Calculated properties

According to DFT-PBEsol, trigonal Al2NP (space group P3m1) has a cell parameter a of 3.455 Å, a lattice parameter c of 5.780 Å, a density ρ of 2.749 g/cm^3, a mean nearest-neighbour distance of 2.024 Å and a smallest interatomic separation of 1.898 Å.
At the DFT-PBE level, Si substituting for Ga (site 1 of 4) in Ga4As3Sb (space group R3m) (25% Si) shows a cell parameter a of 4.211 Å, a lattice parameter c of 39.34 Å, a mean dopant–neighbour distance over the 4 closest atoms of 2.473 Å and a relative change in mean atomic volume of -0.554 %.
At the HSE06@PBE level, the (010) surface plane of monoclinic TaNbO5 (space group P2_1/m) (5.8 Å slab) shows a calculated bandgap energy of 4.30 eV.
According to AM05, the (010) surface plane of orthorhombic PtPdGe2 (space group Pmc2_1) (6.2 Å slab) (remark: doubtful: it includes the strain energy of another functional's geometry) has a specific surface energy of 1.84 J/m2.
At the PET-OMat-S (machine-learned potential) level, monoclinic IrPtGeSi (space group P2_1/m) shows a Hill-averaged shear modulus GH of 80.34 GPa and a modulus of elasticity (Hill average) of 209.3 GPa.
According to DFT-PBE, the (100) surface of Ga3As2Bi (space group I-4m2) (4.2 Å film) has an ionization potential (IP) of 4.39 eV.
At the DFT-PBEsol level, a neutral V_Ge center (next to 1 Si and 3 Sn) in trigonal SnSi2Ge3 (space group P3m1) (24-atom supercell) shows a DOS within ~0.4 eV of EF of 0.241 states/eV per atom.
At the DFT (LDA) level, a film with its surfaces parallel to the (100) planes of SiO2 (~8 Å thick, outermost O replaced by S) shows an ionization potential (IP) of 6.73 eV.
At the DFT-PBEsol level, rock-salt ZnO shows a mean atomic volume of 9.7 Å3/atom. In the lab, ZnO (P63mc) shows a volume of 11.90 Å³/atom (293 K, diffraction).
At the DFT-PBEsol level, the (11-20) surface plane of hexagonal Sc4CdPb (space group P-6m2) (10.0 Å slab) shows a DOS within ~0.2 eV of EF of 1.431 states/eV per atom.
According to optB88-vdW, the (11-20) surface plane of rhombohedral YAlO3 (space group R-3c) (7.9 Å slab) (remark: doubtful: it includes the strain energy of another functional's geometry) has a specific surface energy of 1.67 J/m2.
At the DFT-PBEsol level, the (11-20) surface of HgZnSSe (space group P3m1) (4.1 Å film) shows an electron affinity (EA) of 3.85 eV.